Calculated properties

Crystal & Space group & Case & Functional & Calculated smallest valence-to-conduction band gap at the same k-point [eV] & lab value \\
\hline
AlGa$_{5}$N$_{6}$ & P31m & (10$\bar{1}$0) surface, 14.4 Å thin film & PBE & 1.937 & - \\
Mg2ZnO3 & Immm & (001) surface, 13.6 Å film & PBE & 1.440 & - \\
Ge$_{2}$N$_{2}$O & Cmc2$_{1}$ & (010) surface, 11.7 Å thin film & HSE06@PBE & 2.999 & - \\
MoSSe & P$\bar{3}$m1 & two-dimensional (2D) nanosheet, thickness 1 layer & PBE & 1.676 & - \\
K2PtCl6-type Rb$_{2}$TiCl$_{6}$ & - & - & PBEsol & 2.155 & - \\
Al2CO & P-6m2 & (11-20) surface, 8.6 Å film & HSE06@PBE & 3.578 & - \\
Li$_{4}$NH & I4$_{1}$/a & - & HSE06@PBE & 3.537 & - \\
stishovite (SiO$_{2}$) & P4$_{2}$/mnm & (100) surface, 6.3 Å thin film & HSE06@PBE & 6.670 & bulk SiO2 (P42/mnm): optical gap 8.75 eV (single crystal, 290 K, optical absorption threshold) \\
zinc-blende HfC & F-43m & (110) surface, 10.7 Å film & HSE06 & 1.046 & - \\
SnGeSeTe & R3m & - & PBE & 0.243 & - \\
Ca$_{3}$H$_{2}$I$_{4}$ & I4/mmm & (100) surface, 8.9 Å thin film & PBEsol & 3.236 & - \\
orthorhombic BaCl$_{2}$ & Pnma & (001) surface, 4.7 Å thin film & r2SCAN & 6.499 & - \\